{"compound": "CaO4SrTi", "space_group": "#63", "system": "fixed SrCaGeO4 cell", "method": "DD-r2SCANH", "theoretical smallest direct gap [eV]": 4.176}
{"compound": "perfluoronaphthalene (C10F8)", "system": "[010] axis strained by +2.4%, remaining dimensions unchanged", "method": "HISS", "theoretical smallest direct gap [eV]": 4.310}
{"compound": "Ge7S6Se", "space_group": "R-3", "method": "HSE06 hybrid DFT", "theoretical smallest direct gap [eV]": 0.462}
{"compound": "O12Sc6Te", "space_group": "#148", "system": "external pressure of 8 GPa", "method": "evGW@r2SCAN", "theoretical smallest direct gap [eV]": 7.061, "median energy of the optical transitions [eV]": 11.66}
{"compound": "Fr8ZrTiTe8", "space_group": "Amm2", "method": "GGA-PBEsol", "theoretical smallest direct gap [eV]": 1.692}
{"compound": "C3H3BrO2", "space_group": "#36", "system": "external pressure of 2 GPa", "method": "r2SCAN+rVV10", "theoretical smallest direct gap [eV]": 3.219}
{"compound": "In3AlAs2Sb2", "space_group": "P-4m2", "system": "on the lattice of In3AlP2Sb2", "method": "mBEEF", "theoretical smallest direct gap [eV]": 0.445}
{"compound": "Hg2Mg2PbTe5", "space_group": "#160", "method": "HSE06 hybrid DFT", "theoretical smallest direct gap [eV]": 0.790}
{"compound": "strontium orthoplumbate", "space_group": "#139", "system": "fixed Sr2SnO4 cell", "method": "DD-RSH-CAM", "theoretical smallest direct gap [eV]": 4.840, "experimental value": "Sr2PbO4 (Pbam): optical gap 1.75 eV (roughly, at room temperature, by diffuse reflectance, on a powder)"}
{"compound": "Li5O5P", "space_group": "#12", "method": "HSE06 hybrid DFT", "theoretical smallest direct gap [eV]": 5.706}
{"compound": "Fr3RbK2Bi2", "space_group": "P3m1", "system": "on the lattice of Cs3RbK2Bi2", "method": "r2SCAN meta-GGA", "remark": "doubtful: the gap is so narrow that the bands may be crossed or inverted", "theoretical smallest direct gap [eV]": 0.246}
{"compound": "Ag2InS4Sc", "space_group": "#10", "method": "PBE0", "theoretical smallest direct gap [eV]": 3.143, "median energy of the optical transitions [eV]": 6.719}